DFT results

crystal, space group, system, theory, remark, result, measured
Al₂CO, P4̄m2, -, MACE-MPA-0 (machine-learned potential), -, incompressibility 174 GPa, -
CsIF6, R-3m, -, r²SCAN, doubtful, reciprocal of the direction-averaged inverse hole effective mass 3.358 m_e, -
NaCd₂GaSeS₃, Cm, -, GGA-PBEsol, -, incompressibility 48 GPa, -
Lu2In2GaN5, R-3m, -, DD-PBE0+SOC, -, calculated lowest direct bandgap 2.076 eV, -
KNa₂Au₃SbP, R3m, -, SOGGA, -, calculated E_gap 0.00 eV, -
AuIn₂Pd₂Sb, R3̄m, -, GGA-PBEsol, without LO-TO splitting, maximum zone-center phonon frequency (no LO-TO splitting) 181 cm⁻¹, -
Ca₂S₅O, C2, -, r²SCAN, -, mean nearest-neighbor distance dNN(O) 1.733 Å; mean nearest-neighbor distance dNN(S) 1.934 Å, -
MoNiAl₂, Fm3̄m, "biaxial ε∥ = +2%, (001) plane", MACE-MPA-0 (machine-learned potential), -, strain energy per atom 6.275 meV atom⁻¹; mean biaxial stress (tension positive) 3.852 GPa, -
4H-SnS2, P63mc, at 4.5 GPa, r²SCAN0, -, calculated lowest direct bandgap 3.132 eV, "SnS2 (CdI2 type, P-3m1) at ambient pressure: smallest direct gap = 2.88 eV (single crystal, forbidden direct transitions, optical absorption)"
half-Heusler ZrRuTe, -, +0.8% [111] uniaxial strain, N12, -, strain energy per atom 0.699 meV atom⁻¹; uniaxial stress σ (positive in tension) 1.449 GPa, -
TiIrCu, I4mm, -, GGA-PBEsol, doubtful: the cell is unstable against strain in DFT, C11 191.0 GPa; C12 262.5 GPa; C13 163.7 GPa; C33 325.6 GPa; C44 103.5 GPa, -
MgLa₂Al, Fm3̄m, -, HSE, -, calculated E_gap 0.00 eV, -
Ba₂Ir, P6₃mc, -, HSE, -, V/N 44.7 Å³/atom, -
Cd2Ge2P3As, C2, -, HISS, -, calculated E_gap 1.90 eV, -
Ni₄SnSiO₈, F4̄3m, under 4 GPa pressure, TM, -, max. atomic spin moment ms 1.621 μB, -
Cu₃N, P6₃22, -, SG4, -, V/N 10.7 Å³/atom, Cu3N (Pm-3m): volume = 13.87 Å³/atom (diffraction)
BiNbO4, Cmc21, -, PBEsol0, -, calculated E_gap 4.30 eV, BiNbO4 (phase not stated): band gap = 3.5 eV
ordered Pd₅Zn₀.₅Hg₀.₅, C2/m, -, GGA-PBEsol, -, polycrystalline longitudinal sound velocity 4.558 km/s; transverse sound velocity vt of the polycrystalline aggregate 2.059 km/s; Debye characteristic temperature from elastic data 281.5 K, -
Zr₂Co₃Al, R3̄m, -, HSE, -, average DOS within approximately ±0.2 eV of the Fermi level 0.441 states/eV per atom; polycrystalline shear modulus in the Voigt-Reuss-Hill approximation 73.15 GPa; aggregate Young's modulus Y (VRH) 190.9 GPa; C11 286.6 GPa; C12 55.34 GPa; C13 118.8 GPa, -
BaPdGeSi₂, I4mm, -, GGA-PBEsol, -, "bulk resistivity × MFP, basal plane 14.04 10⁻¹⁶ Ω m²; ρλ figure of merit for c-axis transport 25.57 10⁻¹⁶ Ω m²; Hill-averaged Poisson ratio 0.262; polycrystalline longitudinal sound velocity 4.911 km/s; transverse sound velocity vt of the polycrystalline aggregate 2.790 km/s; Debye characteristic temperature from elastic data 340.6 K", -
Mo3B4, Immm, -, MS2, -, average DOS within approximately ±0.2 eV of the Fermi level 0.427 states/eV per atom, -
Au₃Cu₅, Cmmm, "biaxial ε∥ = +1.2%, (001) plane", GGA-PBEsol, without LO-TO splitting, maximum zone-center phonon frequency (no LO-TO splitting) 209 cm⁻¹, -
Fr₂K₂OBrCl, I4mm, -, HSE, -, calculated E_gap 2.21 eV, -
Co₇Au, Fm3̄m, -, HSE, -, net spin moment 1.78 Bohr magnetons per atom, -